Simulation summary

## LuScNi₂Al₄ [Amm2], 1 + 1 superlattice
SevenNet-l3i5 (machine-learned potential) results
shear modulus (VRH average): 37.36 GPa
modulus of elasticity (Hill average): 99.49 GPa
frequency of the highest optical mode at Γ in the computed cell: 357.7 cm⁻¹
Hill-averaged Poisson ratio: 0.332
polycrystalline longitudinal elastic wave velocity v_l: 5.143 km s⁻¹
speed of sound (shear waves, polycrystal): 2.582 km s⁻¹

## rock-salt PbSe [Fm-3m]
WC results
shear modulus (VRH average): 30.51 GPa
modulus of elasticity (Hill average): 77.59 GPa
c11: 143.0 GPa
c12: 13.32 GPa
c44: 17.42 GPa
Hill-averaged Poisson ratio: 0.271
experiment: shear modulus 25.4 GPa, Young's modulus 65.2 GPa (300 K, from measured sound speeds, ultrasonic pulse-echo), C11 123.7 GPa (rock salt, 298 K), C12 19.3 GPa (300 K), C44 15.91 GPa (298 K), Poisson's ratio 0.27 (polycrystal)

## Nb₆InSn [P-4m2], 2 + 2 superlattice
SevenNet-l3i5 (machine-learned potential) results
shear modulus (VRH average): 40.89 GPa
modulus of elasticity (Hill average): 112.9 GPa
Hill-averaged Poisson ratio: 0.381
polycrystalline longitudinal elastic wave velocity v_l: 4.955 km s⁻¹
speed of sound (shear waves, polycrystal): 2.176 km s⁻¹
Debye temperature (elastic): 274.1 K

## Ag₂AlGaO₄ [P-3m1], 1 + 1 superlattice
MACE-MPA-0 (machine-learned potential) results
shear modulus (VRH average): 61.74 GPa
modulus of elasticity (Hill average): 162.6 GPa
frequency of the highest optical mode at Γ in the computed cell: 656.5 cm⁻¹
Hill-averaged Poisson ratio: 0.317
polycrystalline longitudinal elastic wave velocity v_l: 5.948 km s⁻¹
speed of sound (shear waves, polycrystal): 3.081 km s⁻¹

## zinc-blende ScN
r2SCAN meta-GGA results
shear modulus (VRH average): 47.39 GPa
modulus of elasticity (Hill average): 128.5 GPa
c11: 180.5 GPa
c12: 132.4 GPa
c44: 74.37 GPa
Hill-averaged Poisson ratio: 0.356

## NiAuAg2 [R3m]
MACE-MPA-0 (machine-learned potential) results
shear modulus (VRH average): 31.53 GPa
modulus of elasticity (Hill average): 85.94 GPa
c11: 162.1 GPa
c12: 88.35 GPa
c13: 69.77 GPa
c33: 161.9 GPa

## SrLu₂H₈ [P4/mmm]
PET-OMAD-S (machine-learned potential) results
shear modulus (VRH average): 32.80 GPa
modulus of elasticity (Hill average): 79.48 GPa
c11: 94.21 GPa
c12: 33.57 GPa
c13: 20.58 GPa
c33: 79.24 GPa

## Pt2Ag5Au5 [Pmma], 2 + 2 superlattice
PET-MAD-S 1.6 (machine-learned potential) results
shear modulus (VRH average): 29.39 GPa
modulus of elasticity (Hill average): 81.34 GPa
Hill-averaged Poisson ratio: 0.384
polycrystalline longitudinal elastic wave velocity v_l: 3.180 km s⁻¹
speed of sound (shear waves, polycrystal): 1.381 km s⁻¹
Debye temperature (elastic): 179.9 K

## ZnCd₅Se₂Te₄ [P3m1]
Stillinger-Weber (force field) results
shear modulus (VRH average): 23.50 GPa
modulus of elasticity (Hill average): 60.69 GPa
c11: 81.24 GPa
c12: 33.70 GPa
c13: 30.28 GPa
c33: 85.01 GPa

## MgAgAs [P4/nmm]
PET-OMAD-S (machine-learned potential) results
shear modulus (VRH average): 27.38 GPa
modulus of elasticity (Hill average): 73.05 GPa
c11: 125.1 GPa
c12: 28.37 GPa
c13: 60.95 GPa
c33: 112.7 GPa

## Ba₂Au₂GaSn [P2₁/c], 2 + 2 superlattice
PET-MAD-S 1.6 (machine-learned potential) results
shear modulus (VRH average): 17.87 GPa
modulus of elasticity (Hill average): 46.32 GPa
Hill-averaged Poisson ratio: 0.296
polycrystalline longitudinal elastic wave velocity v_l: 2.676 km s⁻¹
speed of sound (shear waves, polycrystal): 1.442 km s⁻¹
Debye temperature (elastic): 158.6 K

## Zr₄Mn [I4/m]
MACE-MPA-0 (machine-learned potential) results
shear modulus (VRH average): 23.62 GPa
modulus of elasticity (Hill average): 65.35 GPa
c11: 132.2 GPa
c12: 66.24 GPa
c13: 71.18 GPa
c33: 167.4 GPa